orthorhombic Zr3W (space group Immm), lattice fixed to that of Ta3W by vdW-DF-C09 -> computed band gap 0.00 eV
TiNbAu (space group P-3m1) by r2SCAN+rVV10 -> volume 16.9 Å³/atom
chalcopyrite NaPN2 by GAM -> volume 11.0 Å³/atom; vs expt.: volume = 10.78 Å³/atom (diffraction)
tetragonal CaLa2Ga3 (space group P4/mmm) by BEEF-vdW -> volume 26.6 Å³/atom
trigonal Cd7HgSe8 (space group P3m1) by Stillinger-Weber (force field) -> lowest optical phonon at the zone centre (negative if imaginary) 24.21 cm⁻¹
Mg3CdO4 (space group Cmmm) by PBEsol (remark: without LO-TO splitting) -> top optical phonon 569 cm-1
trigonal Mg2CdO3 (space group P-3m1), at 4 GPa by GW (G₀W₀@r2SCAN) -> computed band gap 4.22 eV
monoclinic Li2ZnBrCl3 (space group Cm) by SG4 -> static permittivity 5.1
SrCaAu2P2 (space group Imm2) by HSE06 (remark: doubtful: it includes the strain energy of another functional's geometry) -> energy of formation -0.95 eV/atom
tetragonal ZrNbSe4 (space group I-4m2), -1.5% strain along the [001] axis, no transverse cell relaxation by r²SCAN (remark: doubtful) -> Drude plasma energy (along c) 1.787 eV
orthorhombic NbW2Mo9 (space group Immm) by r2SCAN+SOC -> density of states within about 0.4 eV of the Fermi level 0.531 states/eV per atom, energy of mixing from NbMo3 and WMo3 in the Immm structure -4.389 meV/atom
La2CdCu (space group P4/mmm) by LDA -> lowest optical phonon at the zone centre (negative if imaginary) 73.43 cm⁻¹
altaite (PbTe), ε_[110] = +1.5%, uniaxial by r2SCAN+SOC -> volume 34.9 Å³/atom; vs expt.: unstrained PbTe (Fm-3m): volume = 33.61 Å³/atom (298 K, diffraction)
trigonal RbSi (space group P3m1) by MACE-MPA-0 (machine-learned potential) (remark: doubtful: it includes the strain energy of another functional's geometry) -> energy of formation 0.12 eV/atom
Ti3Ta2NbW3Al3 (space group Imm2) by r²SCAN (remark: doubtful: differences from other cells or methods may come from unequal k-meshes, smearings or other settings) -> highest zone-centre vibration of the computed cell 346.0 cm⁻¹
cubic BAs (space group F-43m), at 6 GPa by HLE16 -> mean electronic relative permittivity 8.984, long-wavelength refractive index (mean over directions) 2.997, birefringence (extraordinary less ordinary index) 0.000; vs expt.: BAs (zincblende, F-43m) at ambient pressure: refractive index = 3.04 (at 908 nm)
orthorhombic Mg2TaN3 (space group Cmc21) by HSE06 -> computed band gap 4.12 eV
monoclinic Sr2CaPbTe4 (space group P2/m), ε_[001] = +1.5%, uniaxial by PBEsol -> energy relative to the unstrained cell 1.084 meV/atom, uniaxial stress, positive in tension 0.680 GPa
rhombohedral LuGaO3 (space group R-3c) by HISS (remark: without LO-TO splitting) -> top optical phonon 770 cm-1
hexagonal LuCuSn (space group P63mc) by HSE06 -> volume 20.8 Å³/atom
trigonal V4CN (space group P-3m1) by HSE06 -> bulk modulus 267 GPa
SrLu2S2H4 (space group I4/mmm) by CHGNet 0.3.0 (machine-learned potential) -> lowest optical phonon at the zone centre (negative if imaginary) -191.8 cm⁻¹
monoclinic Hf2ZrSe6 (space group Cm) by r²SCAN -> highest zone-centre vibration of the computed cell 259.3 cm⁻¹
tetragonal BiCuSeO (space group P4/nmm), ε_biax = +0.75% in the (001) plane by r2SCAN0 (remark: doubtful) -> computed smallest direct gap 2.196 eV